First-principles data

Ge5N8Si in #6, +0.75% [001] uniaxial strain; r2SCAN (remark: doubtful); mh* (harmonic average over directions) 5.582 mₑ
cubic spinel cadmium indate; PBE; G_Hill 44.34 GPa; polycrystalline Young's modulus (Hill) 119.1 GPa; stiffness matrix element C11 165.2 GPa; stiffness matrix element C12 107.1 GPa; stiffness matrix element C44 58.88 GPa
GdPtSb in F-43m; r2SCAN; maximum site-projected spin moment 7.028 μB
Sr2MnVO6 (strontium manganese vanadium oxide) in #12; r2SCAN; maximum site-projected spin moment 3.600 μB
LaMnMoO6Tl in #216; PET-OMat-S (machine-learned potential); V/N 13.5 Å³/atom
Ir-Co compound IrCo3 in #221, at the lattice parameters of TaCo3; PBEsol; average nearest-neighbor distance 2.535 angstrom; average distance from the Ir site to its 12 nearest neighbors 2.535 angstrom
TiSnS4 (titanium tin sulfide), isolated sheet, in-plane εxx = εyy = +3%; r2SCAN; computed band gap 0.54 eV
In3GaN4 in P-43m; PBEsol; computed band gap 0.00 eV
AsITa in #156; LDA; density of states N(E) averaged over approximately EF ± 0.2 eV 0.672 states/eV per atom; avg. Fermi velocity vF 4.205 10⁵ m/s
HgMnSTe in #123, external pressure of 1.5 GPa; PBE; unit cell dimension a 4.012 angstrom; c-axis length 5.801 angstrom; volumetric mass density 7.383 g/cm3; average nearest-neighbor distance 2.837 angstrom
anhydrite (CaSO4) in Cmcm, -0.5% biaxial strain in the (100) plane; HSE06@PBE; computed band gap 8.17 eV
GaAl7P8 (gallium aluminum phosphide) in #6; HSE06; computed band gap 2.51 eV
InAlN2 (indium aluminum nitride) in #156; PBEsol; mh* (harmonic average over directions) 0.408 mₑ
TaNbO5 (tantalum niobium oxide) in #10, biaxial ε∥ = +1%, (100) plane; PBE0@PBE; computed Eg (direct) 4.449 eV
HfSnO4 (hafnium tin oxide) in #65, biaxial ε∥ = +2%, (001) plane; PBEsol; ΔE vs. the undeformed cell 9.773 meV per atom; average in-plane stress (σxx + σyy)/2 (tensile > 0) 6.090 GPa
SrAl2Ge2 (strontium aluminum germanide) in #164, at the lattice parameters of SrAl2Si2; RPBE; density of states N(E) averaged over approximately EF ± 0.2 eV 0.102 states/eV per atom
WMoN2 (tungsten molybdenum nitride) in #25; PBEsol; maximum first-shell W–neighbour separation r_max 2.179 angstrom
NaSrP (sodium strontium phosphide) in #189, biaxial ε∥ = +0.5%, (0001) plane; HSE06@PBE; computed band gap 1.93 eV
titanium disilicide (TiSi2) in #71; PBE; density of states N(E) averaged over approximately EF ± 0.2 eV 0.476 states/eV per atom; avg. Fermi velocity vF 5.873 10⁵ m/s
Ga3AlN4 in Pm, at 16 GPa; PBE; computed band gap 2.92 eV; vs lab value: Ga3AlN4 (alloy, P63mc): band gap 3.95 eV (film, 106 nm, 300 K, spectroscopic ellipsometry)
NaCaSb (sodium calcium antimonide) in #129; PBEsol; stiffness matrix element C44 0.10 GPa
IrCoSi2 (iridium cobalt silicide) in #4; PBEsol; unit cell dimension a 4.562 angstrom; b 4.594 angstrom; c-axis length 4.579 angstrom; volumetric mass density 10.63 g/cm3; average nearest-neighbor distance 2.356 angstrom; conventional unit cell angle β 90.06 degrees
MgZnO2 (magnesium zinc oxide) in #166; PBE; computed band gap 2.66 eV; vs lab value: MgZnO2 (alloy, P63mc): band gap 4.5 eV (film)
Cs2Cr4O7 in Cm; PBE+U; net spin moment 0.92 μB per atom
Bi2Se3 in C2/c; PBE+D3(BJ); computed Eg (direct) 0.713 eV; vs lab value: Bi2Se3 (rhombohedral alpha, R-3m): band gap 0.35 eV
double perovskite Ba2MoO6Zn, external pressure of 4 GPa; HSE06; computed band gap 3.60 eV
Y2GaInN4 in I-4m2, on the lattice of Y2ScInN4; PBE; average nearest-neighbor distance 2.310 angstrom; average distance from the Ga site to its 6 nearest neighbors 2.335 angstrom
gamma-lithium beryllium silicate, biaxial ε∥ = -0.5%, (001) plane; vdW-DF; computed Eg (direct) 6.117 eV
WS2, sheet; MACE-MPA-0 (machine-learned potential) (remark: without LO-TO splitting); highest phonon wavenumber at q = 0 (without LO–TO splitting) 421 1/cm
Li2TaNbO6 (lithium tantalum niobium oxide) in #146, biaxial ε∥ = +2%, (0001) plane; SevenNet-0 (machine-learned potential); ΔE vs. the undeformed cell 4.947 meV per atom; average in-plane stress (σxx + σyy)/2 (tensile > 0) 3.481 GPa
Ba2NbZrO6 (barium niobium zirconium oxide) in #123; SevenNet-0 (machine-learned potential); V/N 14.9 Å³/atom
Pd-Au-Ag-Bi compound PdAuAgBi in #166, external pressure of 10 GPa; PET-MAD-S 1.6 (machine-learned potential); V/N 17.9 Å³/atom